{"compound": "orthorhombic Cr2Fe2Ge2Lu", "space_group": "Pnnm, #58", "method": "DFT (PBE)", "cell parameter a [Å]": 6.709, "b [Å]": 7.575, "cell length c [Å]": 3.930}
{"compound": "monoclinic Ge3Pt4Si", "space_group": "Pm, #6", "method": "DFT (PBEsol)", "cell parameter a [Å]": 5.708, "b [Å]": 3.670, "cell length c [Å]": 6.058, "density ρ [g/cm³]": 13.43, "mean NN distance [Å]": 2.465, "angle β between the conventional lattice vectors a and c [deg]": 90.16}
{"compound": "tetragonal Ba2O6TaTi", "space_group": "P4/mmm, #123", "system": "(001) in-plane biaxial strain of -1%", "method": "DFT (PBE)", "cell parameter a [Å]": 4.038, "cell length c [Å]": 8.240, "density ρ [g/cm³]": 7.407, "mean NN distance [Å]": 2.178, "min. Ta–1NN distance [Å]": 2.019, "distance from Ta to its farthest first-shell neighbor [Å]": 2.027}
{"compound": "W", "space_group": "Im-3m", "lab value": "a = 3.16 Å (bcc, 298 K), density 19.35 g/cm³ (A2)", "method": "DFT (PBE)", "cell parameter a [Å]": 3.186, "density ρ [g/cm³]": 18.88, "mean NN distance [Å]": 2.759}
{"compound": "monoclinic CaO6V2", "space_group": "C2/m, #12", "system": "+1% uniaxial strain parallel to [001]", "lab value": "CaO6V2 (C2/m): a = 10.063, b = 3.674, c = 7.04 Å (powder, synchrotron X-ray diffraction, on the paper's own axes)", "method": "DFT (PBEsol)", "remark": "doubtful", "cell parameter a [Å]": 10.32}
{"compound": "trigonal GaInP2", "space_group": "P3m1, #156", "system": "-2% uniaxial strain parallel to [1-100]", "method": "DFT (PBE)", "cell parameter a [Å]": 3.999, "cell length c [Å]": 19.99, "density ρ [g/cm³]": 4.378, "mean NN distance [Å]": 2.441, "min. Ga–1NN distance [Å]": 2.375, "distance from Ga to its farthest first-shell neighbor [Å]": 2.450}
{"compound": "cubic Cu2GaIr", "space_group": "Fm-3m, #225", "system": "P = 5 GPa", "method": "DFT (PBEsol)", "cell parameter a [Å]": 5.857, "density ρ [g/cm³]": 12.86, "mean NN distance [Å]": 2.536, "min. Ir–1NN distance [Å]": 2.536, "distance from Ir to its farthest first-shell neighbor [Å]": 2.536, "ΔV/V0 [%]": -2.306}
{"compound": "Ba3TaTi2O9", "space_group": "P4/mmm", "system": "+3% uniaxial strain along [110]", "method": "DFT (PBE)", "cell parameter a [Å]": 4.116, "cell length c [Å]": 12.19, "density ρ [g/cm³]": 6.703, "mean NN distance [Å]": 2.178, "min. Ti–1NN distance [Å]": 1.960, "distance from Ti to its farthest first-shell neighbor [Å]": 2.138}